Computed values

Within optB86b-vdW, the (100) facet of rutile titanium dioxide (7.0 Å thin film) is found to have a conduction band minimum below the vacuum level of 5.91 eV. When TiO2 (rutile, P42/mnm) is measured, the electron affinity is 3.9 eV (approximate).

The (101) facet of CoPtSi4 in #123 (12.8 Å thin film) was studied in MACE-MPA-0 (machine-learned potential), where its surface formation energy equals 1.19 J/m2.

Within DFT-LDA, the (110) facet of MoSi2-type FeAl2 in #139 (4.2 Å thin film) (remark: doubtful: it includes the strain energy of another functional's geometry) is found to have a surface formation energy of 2.22 J/m2.

Within DFT (PBEsol), the (11-20) facet of 2H-copper aluminum oxide in #194 (7.1 Å thin film) is found to have a surface formation energy of 1.49 J/m2.

Sc2AlN3 in I4/mmm was studied in r²SCANh, where its calculated energy band gap equals 1.33 eV.

Within DFT (PBEsol), the (100) facet of FeCoB2 in #119 (5.8 Å thin film) is found to have a DOS near EF (about ±0.2 eV) of 0.699 states/eV per atom, an electron spin polarization in an energy window around EF of -46.59 % and a highest spin magnetic moment among all atomic sites of 1.841 μB.

Within DFT (PBE), Z-phase NbCrN is found to have a lattice parameter a of 3.021 Å, a lattice parameter c of 7.374 Å, a mass per unit volume of 7.843 g/cc, a mean distance to the closest neighbouring atom of 2.073 Å and a shortest interatomic distance d_min of 2.032 Å. In the lab, it shows a = 3.029, c = 7.36 Å (powder X-ray diffraction).

quartz (silica) in #154 was studied in DFT-LDA, where its calculated largest eigenvalue gap in the neighborhood of the Fermi level equals 6.807 eV and its calculated energy gap between occupied and unoccupied states equals 6.807 eV. When it is measured, the band gap is 9.0 eV (quartz, approximate).

Within DFT-LDA, InGaSSe in #160 is found to have a mh* (harmonic average over directions) of 0.170 m0, a Hill shear modulus of 19.91 GPa, an E_Hill of 49.77 GPa, a single-crystal elastic constant C11 of 92.06 GPa and a single-crystal elastic constant C12 of 27.44 GPa.

HZO in #115 was studied in DFT-LDA, where its calculated largest eigenvalue gap in the neighborhood of the Fermi level equals 4.218 eV and its calculated energy gap between occupied and unoccupied states equals 4.218 eV.

A Hf atom occupying a W lattice site in W2Mo3N5 in #187 (25% Hf doping) was studied in DFT (PBEsol), where its lattice parameter a equals 2.866 Å, its lattice parameter c equals 14.25 Å, its average bond length at the dopant site (6 nearest neighbors) equals 2.284 Å and its atomic volume change ΔΩ/Ω0 equals 1.332 %.

The (001) surface of Mo in Im-3m (9.4 Å film) was studied in DFT (PBEsol), where its surface formation energy equals 3.55 J/m2. When Mo (bcc, Im-3m) is measured, the mean surface energy is 2.2 J/m².

The (11-20) facet of GeSi2 in #164 (H-passivated thin film, t = 7.8 Å) was studied in DFT (PBE), where its ionization potential equals 4.66 eV.

Within DFT (PBE), the (110) facet of LiGe in #88 (7.0 Å thin film) is found to have a surface formation energy of 0.49 J/m2.

Within AM05, the (010) facet of CoNiGeSi in #26 (17.7 Å thin film) is found to have a work function of 3.97 eV.

Within DFT (r2SCAN), the (010) surface of MgZn2O3 in Imm2 (19.4 Å film) is found to have an ionization potential of 6.30 eV.